Simulation summary

At the DFT-PBEsol level, SRO (SrRuO<sub>3</sub>) (I4/mcm, tetragonal) (+1.5% (001) biaxial strain) shows an a of 5.571 angstrom, a unit cell dimension c of 7.805 angstrom, a density of 6.490 g/cc, a mean nearest-neighbor separation of 2.089 angstrom, a d<sub>min</sub>(Ru–first shell) of 1.951 angstrom and a longest Ru–X distance (X = first-shell neighbor) of 1.998 angstrom. Measurements on unstrained SrRuO3 (orthorhombic perovskite, Pnma) find a density of 6518 kg/m³.
According to DFT-PBE, Zn<sub>3</sub>GeO<sub>4</sub> (Cm, monoclinic) (under an applied pressure of 8 GPa) (remark: doubtful: the gap is so narrow that the bands may be crossed or inverted) has a computed minimum vertical band gap of 1.723 eV.
According to DFT-PBEsol, FePtB (Cm, monoclinic) (remark: doubtful: it includes the strain energy of another functional's geometry) has a heat of formation of -0.11 eV per atom.
At the DFT-PBE level, Fe<sub>3</sub>Ni<sub>4</sub> (C2/m, monoclinic) (-3% (100) biaxial strain) shows a DOS near E<sub>F</sub> (about ±0.2 eV) of 0.957 states/eV per atom, a DOS spin polarization near E<sub>F</sub> of -62.72 %, a highest spin moment of any atom of 2.613 μB, a strain-induced change in total energy of 20.08 meV/atom and a mean in-plane normal stress in the tension-positive convention of -10.12 GPa.
According to DFT (LDA), ordered NbAs<sub>0.25</sub>P<sub>0.75</sub> (C2, monoclinic) (-3% (001) biaxial strain) has a longest Nb–X distance (X = first-shell neighbor) of 2.561 angstrom and a strain perpendicular to the (001) plane of 1.298 %.
At the HSE03 level, a sheet of In3GaS4 (+1% biaxial strain in its plane) shows a computed band gap of 2.52 eV.
According to DFT-r2SCAN, IrPtNi<sub>2</sub>Si<sub>4</sub> (Pm, monoclinic) (-0.5% uniaxial strain parallel to [001]) has a longest Ir–X distance (X = first-shell neighbor) of 2.834 angstrom and a mean strain normal to the load axis of 0.150 %.
At the DFT-PBE level, TiMn2 (P63/mmc) (-1% biaxial strain in the (0001) plane) shows a mean atomic volume of 12.5 Å³/atom. In the lab, unstrained TiMn2 (P63/mmc) shows a volume of 13.27 Å³/atom (diffraction).
At the DFT-PBE level, Si<sub>3</sub>C (P3m1, trigonal) (under an applied pressure of 6 GPa) shows a DOS near E<sub>F</sub> (about ±0.4 eV) of 0.291 states/eV per atom.
At the DFT-PBE level, Lu<sub>2</sub>YAl<sub>3</sub>O<sub>9</sub> (Cmmm, orthorhombic) shows a conduction-band effective mass of 0.47 m_e.
At the HSEsol level, a nanosheet of MoSSe shows a computed minimum vertical band gap of 2.243 eV.
At the MACE-MPA-0 (machine-learned potential) level, MnFeCoNi (Pmm2, orthorhombic) shows a modulus of rigidity (Hill average) of 72.13 GPa and an E<sub>Hill</sub> of 182.4 GPa. As measured, MnFeCoNi (Fm-3m) has a shear modulus of 77 GPa (polycrystal).
At the DFT-PBEsol level, MnSe (P63/mmc) (+0.5% uniaxial strain along [0001]) shows a mean atomic volume of 17.8 Å³/atom. Measurements on unstrained MnSe (P63mc) find a volume of 24.70 Å³/atom (diffraction).
At the DFT-HSE06 level, ordered Sc<sub>0.5</sub>Al<sub>0.5</sub>N (Pmc2<sub>1</sub>, orthorhombic) (ordering with Pm symmetry, 67% of pairs unlike) shows a computed band gap of 4.18 eV.
According to SevenNet-l3i5 (machine-learned potential), ordered In0.5Al0.5GaO3 (Cm) has a heat of formation of -1.98 eV per atom.
At the revPBE level, orthorhombic GeS (Pnma) (+2.4% biaxial strain in the (100) plane, other dimensions held) shows a conduction-band effective mass of 0.31 m_e.